Within DFT-r2SCAN, InGa4As3Sb2 (Imm2) is found to have an average volume per atom of 26.3 Å³ per atom. Zn<sub>2</sub>HgMgTe<sub>4</sub> (R3m) was studied in DFT-r2SCAN, where its computed minimum direct energy gap equals 0.949 eV. In the lab, GeAs2 (Pbam) shows a band gap of 1.06 eV. Within DFT (LDA), GeAs<sub>2</sub> (Pbam) is found to have a computed bandgap of 0.40 eV. Within SCAN, ordered ZrW<sub>0.5</sub>Mo<sub>0.5</sub> (P4mm) is found to have a computed bandgap of 0.00 eV. AlScLu<sub>2</sub>O<sub>6</sub> (C2/m) was studied in MACE-MPA-0 (machine-learned potential) (remark: without LO-TO splitting), where its ω<sub>max</sub>(Γ) equals 691 cm⁻¹. Within DFT-r2SCAN, PbZrMg<sub>2</sub>O<sub>6</sub> (R3) (biaxially strained by +2% in the (0001) plane) is found to have an average volume per atom of 12.0 Å³ per atom. Ga<sub>2</sub>TeSe<sub>4</sub> (I4/m) was studied in DFT-HSE06, where its computed bandgap equals 2.29 eV. Within DFT (LDA), InLu<sub>3</sub>C (Pm-3m) is found to have an average volume per atom of 20.2 Å³ per atom. Fe<sub>3</sub>Mn (Pmma) (under uniaxial strain of +4.5% in the [100] direction) was studied in DFT-PBEsol, where its D(E) averaged from about 0.2 eV below to about 0.2 eV above E<sub>F</sub> equals 1.119 states/eV per atom, its spin polarization ratio near the Fermi energy equals 48.24 %, its max. atomic spin moment m<sub>s</sub> equals 2.225 Bohr magnetons, its strain energy equals 18.48 meV atom⁻¹ and its σ<sub>uniaxial</sub> (tensile > 0) equals 12.13 GPa. Al (Im-3m) (at 2.5 GPa) was studied in DFT-r2SCAN, where its D(E) averaged from about 0.2 eV below to about 0.2 eV above E<sub>F</sub> equals 0.377 states/eV per atom and its average v<sub>F</sub> equals 16.60 10⁵ m/s. NbZrC (P-3m1) (2.5 GPa) was studied in DFT-HSE06, where its D(E) averaged from about 0.4 eV below to about 0.4 eV above E<sub>F</sub> equals 0.409 states/eV per atom. Within SevenNet-0 (machine-learned potential), CsLaOTe (R3m) is found to have a c<sub>44</sub> of 11.24 GPa, a VRH Poisson's ratio of 0.327, a longitudinal sound velocity v<sub>l</sub> (polycrystalline) of 3.003 km s⁻¹, a polycrystalline transverse sound velocity of 1.523 km s⁻¹ and a Debye temperature Θ<sub>D</sub> from the average sound velocity of 160.4 K. Within PET-MAD-S 1.6 (machine-learned potential), CdRh<sub>3</sub>La<sub>2</sub> (R-3m) is found to have a c<sub>44</sub> of 25.38 GPa, a VRH Poisson's ratio of 0.359, a longitudinal sound velocity v<sub>l</sub> (polycrystalline) of 3.897 km s⁻¹, a polycrystalline transverse sound velocity of 1.827 km s⁻¹ and a Debye temperature Θ<sub>D</sub> from the average sound velocity of 225.3 K. LiMgLa2Ru2Si4 (C222) was studied in vdW-DF2, where its average volume per atom equals 19.8 Å³ per atom. Within rVV10, PdBaS<sub>2</sub>O (Cmcm) is found to have a computed bandgap of 0.00 eV. Experimentally, unstrained InRh (Pm-3m) has a volume of 16.32 Å³/atom (diffraction). Within OFR2, B2 InRh (biaxially strained by +0.5% in the (110) plane) is found to have an average volume per atom of 16.3 Å³ per atom.